{"compound": "InNbO₄", "space_group": "C2/m", "method": "r2SCAN meta-GGA", "volume [Å³/atom]": 14.3, "measured": "InNbO4 (P2/c): volume = 11.96 Å³/atom (diffraction)"}
{"compound": "Li₆MnCl₈", "space_group": "Fm-3m", "method": "r2SCAN+U", "density [g/cm³]": 2.31, "energy above competing phases [meV/atom]": 3}
{"compound": "Mg₂CdSeS₂", "space_group": "Cmc2₁", "system": "Au_Mg center", "method": "the study of a defect (r2SCAN+rVV10, against HSE06's band edges)", "defect's formation energy in mid-gap, under the growth that favours it [eV]": 1.05}
{"compound": "chalcopyrite AgGaSe₂", "method": "HSE06 hybrid DFT", "energy of the cheapest swap of two unlike atoms [eV]": 1.57}
{"compound": "W₁₅PtC₁₆", "space_group": "Fmm2", "method": "r2SCAN meta-GGA", "shear modulus [GPa]": 271, "Young's modulus [GPa]": 660}
{"compound": "La₂Te₂S(1 3 0) slab", "space_group": "Cmc2₁", "method": "r2SCAN+rVV10", "surface energy [J/m2]": 0.64}
{"compound": "Ni₅Al₃", "space_group": "Cmmm", "method": "r2SCAN meta-GGA", "bulk modulus [GPa]": 188}
{"compound": "OsSbSe", "space_group": "P2₁/c", "method": "HSE06 with spin-orbit coupling where it matters, at 300 K", "density-of-states mass of the holes in HSE06 [mₑ]": 1.41}
{"compound": "BaCa2(AsO4)2", "space_group": "C2/c", "system": "no spin", "method": "r2SCAN+rVV10", "formation energy [eV/atom]": -2.53}
{"compound": "HfFeSi₂", "space_group": "Immm", "method": "r2SCAN meta-GGA", "density [g/cm³]": 8.64, "energy above competing phases [meV/atom]": 2, "cohesive energy [eV/atom]": 5.67, "states at Fermi level [per eV per atom]": 0.41}
{"compound": "Pb₇SnTe₈", "space_group": "Fm-3m", "method": "r2SCAN+rVV10", "density [g/cm³]": 7.93, "energy above competing phases [meV/atom]": 2, "cohesive energy [eV/atom]": 3.29}
{"compound": "Bi₃Pt₃O₁₁", "space_group": "Pn-3", "method": "r2SCAN meta-GGA", "density [g/cm³]": 11.07, "energy above competing phases [meV/atom]": -41, "cohesive energy [eV/atom]": 4.24, "states at Fermi level [per eV per atom]": 0.35}
{"compound": "Cu2ZnSiSe2S2", "space_group": "C2", "method": "HSE06 hybrid DFT", "theoretical band gap [eV]": 2.11}
{"compound": "Rb2LiTlCl6", "space_group": "Fm-3m", "method": "r2SCAN+rVV10", "bulk modulus [GPa]": 27}
{"compound": "cubic pyrochlore Ca₂Nb₂O₇", "system": "pair: Ca Nb", "method": "a learned potential", "cost of the cheapest exchange of two atoms by a learned potential, in cells that it relaxed and DFT didn't [eV]": 0.50, "height of the lowest other order in the smallest cells, or in any if it lies clearly below the crystal, by a learned potential, in cells that it relaxed and DFT didn't [meV per atom]": 34}
{"compound": "Y2Rh3Ge", "space_group": "R-3m", "method": "r2SCAN meta-GGA", "volume [Å³/atom]": 17.6}
{"compound": "kesterite AgCuZnSnSe₄", "method": "the study of doping limits (r2SCAN+rVV10, against HSE06's band edges)", "n-type doping limit below the conduction-band bottom [eV]": 0.14, "p-type doping limit above the valence-band top [eV]": 0.13, "lower doping limit [eV]": 0.13}
{"compound": "MnAl31Bi16P16", "space_group": "C2", "method": "r2SCAN+rVV10", "bulk modulus [GPa]": 65}
{"compound": "Gd2Mo3O12", "space_group": "C2/c", "system": "(010) surface", "method": "r2SCAN meta-GGA", "ionization energy [eV]": 8.01}
{"compound": "ordered ZrSe₁.₅S₁.₅", "space_group": "Pm", "method": "HSE06 hybrid DFT", "theoretical band gap [eV]": 1.15}
{"compound": "Sr₂MgZr₃O₉", "space_group": "P4/mmm", "method": "HSE06 hybrid DFT", "theoretical least direct gap [eV]": 3.97, "theoretical band gap with spin-orbit coupling [eV]": 3.54}
{"compound": "MgCoSi₂(1 1 0) slab", "space_group": "Cmcm", "method": "r2SCAN meta-GGA", "remark": "on (110), with the saddle 0.45 eV below the gas", "barrier to splitting gaseous H2O in r2SCAN [eV]": 0.00}
{"compound": "Cd₂InSb₅", "space_group": "C2/m", "method": "r2SCAN+rVV10", "theoretical band gap [eV]": 0.00}
{"compound": "Ho₂Al₃", "space_group": "Fdd2", "method": "r2SCAN meta-GGA", "remark": "4f moments left out", "net magnetic moment [μB/atom]": 0.00}